triclinic C10H14MgN4O8 (space group P-1) was studied in HSE06+D3, where its volume equals 9.2 Å³/atom. Experimentally, it has a volume of 9.69 Å³/atom (293 K, diffraction).